Calculated properties

We ran DFT-r2SCAN on SrScSbS (P4/nmm) and found that its shear modulus is 38 GPa and its Young's modulus is 94 GPa.
We ran r2SCAN+rVV10 on NaTaTe2 (P63/mmc) (remark: with spin-orbit coupling) and found that its energy above competing phases is 57 meV/atom.
We ran a learned potential (on structures that it relaxed and DFT didn't) on Al2V4O9 (P-3c1) (ion: Cu, by: interstitial, directions: 1) and found that its migration barrier for interstitial Cu along the easiest path, by a learned potential is 2.00 eV.
When Pd2ZrTe4 (P3m1) is calculated with vdW-DF-cx, the density is 7.95 g/cm³, the energy above competing phases is 71 meV/atom and the states at Fermi level is 0.59 per eV per atom.
When a (010) slab of TlIn7P8 (Fmm2) is calculated with the study of adsorption in HSE06+D4 (starting from r2SCAN+rVV10's structures) (remark: on one of two sides that nearly tie), the adsorption energy of O by HSE06+D4 is 0.92 eV, the adsorption energy of S by HSE06+D4 is -0.28 eV and the adsorption energy of O less that of S by HSE06+D4 is 1.20 eV.
When Sc3GeSi4 (P-6) is calculated with DFT-PBEsol, the net moment is 0.00 μB/atom.
When C14 Laves phase ScTc2 (P63/mmc) is calculated with DFT-r2SCAN, the energy of formation is -0.33 eV/atom.
When Ni6Fe2O9 (R-3) is calculated with DFT-HSE06, the net moment is 0.00 μB/atom.
We ran r2SCAN+U on FeGa3O6 (Ia-3) and found that its density is 5.94 g/cm³ and its energy above competing phases is 52 meV/atom.
We ran DFT-r2SCAN on Na6CrO4(O2)2 (P21/c) (remark: with most of the surface rearranged) and found that its elongation of the equilibrium shape is 1.23, its flatness of the equilibrium shape is 1.14, its mean surface energy of the equilibrium shape is 0.35 J/m² and its formation energy of a 5 nm particle is -1.506 eV per atom.
When the (01-12) surface of Ca3Ni3Au2 (R-3m) (no spin) is calculated with DFT-r2SCAN, the work function is 2.71 eV.
We ran r2SCAN+rVV10 on the (012) surface of Er2RhSi3 (Fmmm) and found that its surface energy is 1.82 J/m2.
When BaSr(CN2)2 (P4/nbm) is calculated with an estimate of Ce³⁺'s light (r2SCAN+U ΔSCF and a learned potential's force constants, scaled to measurement), the estimated energy of Ce³⁺'s 5d-4f emission is 2.24 eV.
We ran DFT-r2SCAN on interstitial Cu in Mg6Ti9N16 (P2/m) and found that its volume that one added Cu atom takes up is -1.0 Å³ and its change of the cell's net moment with one Cu atom added is 0.00 μB.
When a (10-10) slab of Pd6SiTe2 (P-62m) is calculated with DFT-r2SCAN (remark: on (10−10), next to Pd), the barrier to splitting adsorbed H2S in r2SCAN is 0.27 eV, the transition-state energy for splitting H2S in r2SCAN is -0.27 eV and the energy of H2S's fragments side by side in r2SCAN is -0.98 eV.
When Sr16Sn7PoO32 (P2/m) is calculated with DFT-r2SCAN, the density is 5.77 g/cm³, the energy above competing phases is 14 meV/atom and the cohesive energy is 5.16 eV/atom.
We ran r2SCAN+rVV10 on a (010) slab of Na5WSbSe8 (Pnc2) and found that its surface energy is 0.32 J/m2.
When MoN (P63/mmc) is calculated with DFT-r2SCAN, the shear modulus is 227 GPa and the Young's modulus is 567 GPa. In the lab, MoN (P63mc) shows a shear modulus of 190 GPa (ultrasonic sound velocities).
When RbPbBr3 (Cmcm) is calculated with r2SCAN+rVV10, the bulk modulus is 21 GPa.
When CdZn2O3 (Cmc21) is calculated with DFT-HSE06, the calculated band gap is 1.87 eV.
We ran DFT-r2SCAN on Th7Zr3O20 (P-1) and found that its bulk modulus is 165 GPa.
When Mg15BeSn15SiP32 (P-4) is calculated with r2SCANh, the calculated band gap is 2.31 eV.
We ran r2SCAN+rVV10 on the (11-1) surface of HfZrO4 (P21/c) and found that its surface energy is 1.49 J/m2.
We ran DFT-r2SCAN on a (101) slab of Ni4GeAs (P21/m) (treated as non-magnetic) and found that its surface energy is 1.13 J/m2.